Formula	Symmetry	System	Method	Remark	Result	lab value
NiO7RbV2	P2/c	-	r2SCAN	-	largest on-site spin moment 0.940 μB	-
RbNiF4	Pmmn	-	PBE+U	-	largest on-site spin moment 2.300 μB	-
Gd2O2Se	P-3m1	+1.5% uniaxial strain along [0001]	HSE06	-	largest on-site spin moment 6.872 μB	-
shandite-type Co3S2Sn2	-	+0.5% biaxial strain in the (0001) plane	HSE06	-	largest on-site spin moment 0.526 μB	unstrained Co3S2Sn2 (rhombohedral shandite-type, kagome Co layers, R-3m): ordered moment = 0.32 μB (single crystal, for Co, 2 K, bulk magnetization)
O6Pb2TaTi	P4/mmm	-	TPSS	doubtful	largest on-site spin moment 0.441 μB	-
La3Ni2Sn7	Cmmm	-	PBE	-	largest on-site spin moment 0.000 μB	-
cubic GaMo4Se8	-	-	PBE	-	largest on-site spin moment 0.000 μB	-
ZnMnTe2	Cm	-	HSE06	-	largest on-site spin moment 4.395 μB	-
AgCoF6Sb	P42nm	-	PBE+U	-	largest on-site spin moment 2.790 μB	-
AsMn9Mo4	P63/mmc	-	PBE	-	largest on-site spin moment 2.850 μB	-
B6Fe20Nb3	Fm-3m	-	PBE	-	largest on-site spin moment 1.990 μB	-
rhombohedral Br3Cr	-	-1.5% uniaxial strain along [1-100], other dimensions held	rev-vdW-DF2	-	largest on-site spin moment 2.899 μB; strain energy 1.259 meV atom⁻¹; uniaxial stress σ (positive in tension) -0.949 GPa	unstrained Br3Cr (rhombohedral BiI3 type, R-3): ordered moment = 2.83 μB (for Cr, polarized neutron diffraction)